Computed values

rock-salt SrS [Fm$\bar{3}$m, No. 225] / PET-OMat-S (machine-learned potential) / volume: 27.9 Å³ per atom [experiment: volume 27.26 Å³/atom (diffraction)]
monoclinic Co$_2$ZnO$_3$ [C2/m, No. 12], spins ferromagnetic / vdW-DF-cx / volume: 9.4 Å³ per atom
tetragonal Mn$_6$AuAlC$_2$ [P4/mmm, No. 123] / MACE-MPA-0 (machine-learned potential) / volume: 11.9 Å³ per atom
rhombohedral WSSe [R3m, No. 160], at 1 GPa / vdW-DF-cx / volume: 18.4 Å³ per atom
tetragonal PdAu [P4/nmm, No. 129] / GGA-PBE / volume: 16.6 Å³ per atom
tetragonal ordered MnSe$_{0.25}$Te$_{0.75}$ [P4mm, No. 99] / PBE+D3(BJ) (remark: not the ground state) / volume: 20.3 Å³ per atom
Zn2Bi [I41/amd] / GGA-PBEsol / volume: 19.8 Å³ per atom
sulvanite Cu$_3$TaS$_4$ / GGA-PBEsol / volume: 20.1 Å³ per atom
Mo2SeTe3 [P3m1] / PBE+rVV10L / volume: 24.2 Å³ per atom
TaMo2ReS8 [Pmm2], (010)-plane biaxial strain: -1% / PET-MAD-S 1.6+D3(BJ) (machine-learned potential) / volume: 17.7 Å³ per atom
monoclinic ordered Cd$_{0.5}$Hg$_{0.5}$S [Cm, No. 8], +0.5% uniaxial strain along [100] / Stillinger-Weber (force field) / volume: 25.0 Å³ per atom
rock-salt LaS [Fm-3m] / GGA-PBEsol / volume: 24.5 Å³ per atom [experiment: volume 25.08 Å³/atom (diffraction)]
tetragonal Rb$_5$Sr$_2$As$_3$ [I4/mmm, No. 139] / MACE-MPA-0 (machine-learned potential) / volume: 39.5 Å³ per atom
tetragonal MnFePd$_6$ [P4/mmm, No. 123] / r²SCAN / volume: 14.6 Å³ per atom
orthorhombic GaB$_3$As$_4$ [Imm2, No. 44], at 3 GPa / rev-vdW-DF2 / volume: 18.2 Å³ per atom
orthorhombic BaSnTi$_2$O$_7$ [Imma, No. 74] / r²SCAN / volume: 12.4 Å³ per atom
MgAl2N2 [R-3m] / PBE+D3 / volume: 11.3 Å³ per atom
monoclinic Sr$_2$SbVO$_6$ [Pm, No. 6], -1% uniaxial strain along [100] / SevenNet-l3i5 (machine-learned potential) / volume: 16.2 Å³ per atom
Li2MnFeO4 [P2], -0.75% uniaxial strain along [010] / PET-OMat-S (machine-learned potential) / volume: 9.4 Å³ per atom
AlN [F-43m], -1% uniaxial strain along [001] / CHGNet 0.3.0+D3(BJ) (machine-learned potential) / volume: 10.4 Å³ per atom [experiment: unstrained AlN (P63mc): volume 10.43 Å³/atom (diffraction)]
Zr2GeSiO8 [R3m], at 1.5 GPa / PET-OMat-S (machine-learned potential) / volume: 24.5 Å³ per atom
CoZnO2 [R-3m] / GGA-PBEsol / volume: 9.4 Å³ per atom
orthorhombic GeO$_2$ [C222$_1$, No. 20], +2% biaxial strain in the (001) plane / PET-MAD-S 1.6 (machine-learned potential) / volume: 16.7 Å³ per atom [experiment: unstrained GeO2 (P42/mnm): volume 9.26 Å³/atom (diffraction)]
Cd2SeS [Pmn21], +0.5% biaxial strain in the (001) plane / GGA-PBE / volume: 28.0 Å³ per atom
rhombohedral Ru$_2$Cu$_3$ [R$\bar{3}$m, No. 166], -1.5% biaxial strain in the (0001) plane / GGA-PBEsol / volume: 12.2 Å³ per atom
wurtzite InP / GGA-PBE / volume: 26.4 Å³ per atom [experiment: InP (F-43m): volume 25.03 Å³/atom (diffraction)]
Co2Ni3Si10 [I4/mmm] / GFN1-xTB (tight binding) / volume: 14.3 Å³ per atom
orthorhombic FeCo$_2$Ga [Cmmm, No. 65] / GGA-PBEsol / volume: 11.4 Å³ per atom [experiment: FeCo2Ga (Fm-3m): volume 11.80 Å³/atom (diffraction)]
Ti3AlSi2 [P63/mmc] / optB88-vdW / volume: 17.5 Å³ per atom
MgAg2Cd [Fm-3m] / GGA-PBE / volume: 18.9 Å³ per atom [experiment: volume 18.29 Å³/atom (diffraction)]
wurtzite AlAs, +3% biaxial strain in the (0001) plane / r²SCAN / volume: 24.0 Å³ per atom [experiment: unstrained AlAs (F-43m): volume 22.67 Å³/atom (diffraction)]
rhombohedral ordered AgTa$_{0.5}$Nb$_{0.5}$O$_3$ [R$\bar{3}$, No. 148], -1% uniaxial strain along [0001] / GGA-PBEsol / volume: 11.9 Å³ per atom